[r2SCAN meta-GGA] intermetallic NiCuAl3 (P-3m1): V/N = 14 Å^3/atom
[r2SCAN meta-GGA] V2WC2 (vanadium tungsten carbide) (P63mc): V/N = 11 Å^3/atom
[DFT (PBEsol)] Zr2Ta2NbAl15 (P4/mmm): V/N = 16 Å^3/atom
[r2SCAN meta-GGA] intermetallic Ca4Tl3Sn (P4/mmm): V/N = 29 Å^3/atom
[r2SCAN meta-GGA] Ti3NbC3H (R3m): V/N = 10 Å^3/atom
[r2SCAN+rVV10] Sr4Cd4SbAs3F4 (P4mm): V/N = 21 Å^3/atom
[r2SCAN meta-GGA] HfTaNb2P3S (P3m1): V/N = 16 Å^3/atom
[r2SCAN meta-GGA] InZrTe (P4/nmm): V/N = 24 Å^3/atom
[r2SCAN meta-GGA] Ti6AgIn (P4/mmm): V/N = 18 Å^3/atom
[r2SCAN meta-GGA] rutile germanium dioxide (P42/mnm): V/N = 9 Å^3/atom [lab value: volume = 9.26 Å³/atom (diffraction)]
[r2SCAN meta-GGA] BeGeN2 (Pna21): V/N = 9 Å^3/atom
[r2SCAN meta-GGA] intermetallic Fe5Co4Al (P4/mmm): V/N = 12 Å^3/atom